Computed values

When tricalcium aluminate (space group R-3c) is calculated with HSE06, the calculated VBM–CBM gap is 5.14 eV.
When HfNi2ZnAl4 (space group I4/mmm) is calculated with r²SCAN, the calculated VBM–CBM gap is 0.00 eV.
We ran HSEsol on ordered CdTe0.25S0.75 (space group Pmn21) and found that its calculated VBM–CBM gap is 1.84 eV.
We ran r2SCAN+rVV10 on Ta5B6 (space group Cmmm) and found that its calculated VBM–CBM gap is 0.00 eV.
When SrP6N12H4 (space group Cmce) is calculated with r2SCAN+rVV10, the calculated VBM–CBM gap is 5.12 eV.
We ran r2SCANh on tetraindium triselenide (space group Pnnm) and found that its calculated VBM–CBM gap is 0.99 eV. In the lab, it shows a band gap of 0.64 eV (orthorhombic, direct).
We ran PBE0 on behierite (tantalum borate) and found that its calculated VBM–CBM gap is 6.04 eV.
We ran r2SCAN+U on Sr2FeTaO6 (space group P21/c) and found that its calculated VBM–CBM gap is 2.68 eV. Experimentally, Sr2FeTaO6 (alloy, Pnma) has a band gap of 2.08 eV (nanostructure, diffuse reflectance).